DFT results

Crystal	Symmetry	System	Theory	Computed minimum direct energy gap [eV]	measured
Ca1 Hf1 Nb1 O6 Rb1	F-43m	-	hybrid DFT (HSE06)	3.873	-
O2 Ti1	Fm-3m	at the lattice parameters of HfO$_2$	DFT (LDA)	1.451	unstrained O2 Ti1 (anatase, I41/amd): smallest direct gap 3.98 eV (experiment quoted from earlier work)
C1 F1 K1 O3 Sr1	P-6m2	-	DFT (r2SCAN)	4.724	optical gap 6.36 eV (single crystal, UV transmission cut-off wavelength)
cubic perovskite RbPbI$_3$	-	at the lattice parameters of CsPbI$_3$	SCAN	1.517	-
Mg5 Se6 Te2 Zn3	P1	ordered P1 structure with 58% unlike-atom pairs	PBE0@PBE	3.325	-
YScInN3	Imm2	-	BLYP	1.393	-
Ge2 N4 Si1	Pm	under uniaxial strain of -1% in the [010] direction	DFT (LDA)	3.154	-
Ge2Ga2O5	P-3m1	-	hybrid DFT (HSE06)	1.702	-
ordered In$_{0.25}$Ga$_{0.75}$N	P3m1	biaxial ε$_∥$ = -0.5%, (0001) plane	PBE0@PBE	2.274	In0.25Ga0.75N (alloy, wurtzite, P63mc): band gap 2.71 eV (film, spectroscopic ellipsometry)
cubic BaTiO$_3$	-	-	GW (G₀W₀@LDA)	3.336	band gap 3.41 eV (thermal gap from high-temperature equilibrium conductivity (above 600 C), conductivity minimum vs PO2)
Ga1 La2 O6 Sc1	Fm-3m	-	DFT-PBE	3.161	-
B2NP	R3m	+2% biaxial strain in the (0001) plane, other dimensions held	DFT-PBE	1.354	-